Computed values

Within PET-MAD-S 1.6+D3(BJ) (machine-learned potential), diantimony tritelluride (R-3m) (biaxial ε∥ = +1.5%, (0001) plane) (remark: without LO-TO splitting) is found to have an ω_max(Γ) of 174 1/cm. Experiment gives unstrained Sb2Te3 (rhombohedral layered tetradymite type, R-3m) a highest zone-centre phonon of 165.3 cm⁻¹ (single crystal, 300 K, Raman spectroscopy).
Ga4P3As (P-4m2) was studied in SevenNet-l3i5 (machine-learned potential) (remark: without LO-TO splitting), where its ω_max(Γ) equals 333 1/cm.
Mn3AlC (Pm-3m) was studied in revPBE (remark: without LO-TO splitting), where its ω_max(Γ) equals 713 1/cm.
Within r²SCAN, MgCdTe2 (R3m) (on the lattice of MgZnTe2) (remark: without LO-TO splitting) is found to have an ω_max(Γ) of 290 1/cm.
A-type Y2O3 (P-3m1) (+1% biaxial strain in the (11-20) plane) was studied in GGA-PBEsol (remark: without LO-TO splitting), where its ω_max(Γ) equals 502 1/cm. In the lab, unstrained Y2O3 (Ia-3) shows a highest zone-centre phonon of 592 cm⁻¹ (powder, Raman).
Within DFT-LDA, Sc2AlN3 (I-4m2) (remark: without LO-TO splitting) is found to have an ω_max(Γ) of 715 1/cm.
Within GGA-PBEsol, α-MoB2 (P6/mmm) (+2.25% shear strain between [0001] and [11-20]) (remark: doubtful: differences from other cells or methods may come from unequal k-meshes, smearings or other settings; without LO-TO splitting) is found to have an ω_max(Γ) of 853 1/cm.
Zn2HfTiO6 (C2/m) was studied in GGA-PBE (remark: without LO-TO splitting), where its ω_max(Γ) equals 738 1/cm.
Within MACE-MPA-0 (machine-learned potential), YScAlN3 (P3m1) (biaxial ε∥ = +1%, (0001) plane) (remark: without LO-TO splitting) is found to have an ω_max(Γ) of 638 1/cm.
Within rev-vdW-DF2, carborundum (P-6m2) (uniaxial strain ∥ [1-100]: +1%) (remark: without LO-TO splitting) is found to have an ω_max(Γ) of 986 1/cm. Experimentally, unstrained SiC (3-layer polytype, F-43m) has a highest zone-centre phonon of 795 cm⁻¹ (Raman).
Sn5STe4 (I4/mmm) was studied in PET-OMAD-S (machine-learned potential) (remark: without LO-TO splitting), where its ω_max(Γ) equals 161 1/cm.
WMo2Si6 (C222) was studied in GGA-PBE (remark: without LO-TO splitting), where its ω_max(Γ) equals 413 1/cm.
Within PET-MAD-S 1.6 (machine-learned potential), CsNaF2 (P4/mmm) (remark: without LO-TO splitting) is found to have an ω_max(Γ) of 273 1/cm.
Cu3Co (Fm-3m) was studied in SevenNet-l3i5 (machine-learned potential) (remark: not the ground state; without LO-TO splitting), where its ω_max(Γ) equals 247 1/cm.
half-Heusler YNiBi (biaxial ε∥ = +1.5%, (001) plane) was studied in PET-OMAD-S (machine-learned potential) (remark: without LO-TO splitting), where its ω_max(Γ) equals 183 1/cm.
Na2Pt (P63/mmc) (+1.5% biaxial strain in the (10-10) plane, other dimensions held) was studied in MACE-MPA-0 (machine-learned potential) (remark: without LO-TO splitting), where its ω_max(Γ) equals 211 1/cm.